Calculated properties

hexagonal Al₂Ba₄Hf₂O₁₁ [P6₃/mmc], compare: mixture / RPBE / GGA-RPBE atomic volume: 15.23 Å3/atom / E_form (GGA-RPBE): -2.915 eV per atom
NaCl-type TeY, compare: structure / RPBE / GGA-RPBE atomic volume: 30.15 Å3/atom / E_form (GGA-RPBE): -1.266 eV per atom [measured: volume 28.57 Å³/atom (diffraction)]
half-Heusler FeTeTi, compare: mixture / RPBE / GGA-RPBE atomic volume: 17.33 Å3/atom / E_form (GGA-RPBE): -0.434 eV per atom
LiTh4Sb2Te3 [R-3m], compare: mixture / RPBE / GGA-RPBE atomic volume: 32.13 Å3/atom / E_form (GGA-RPBE): -1.002 eV per atom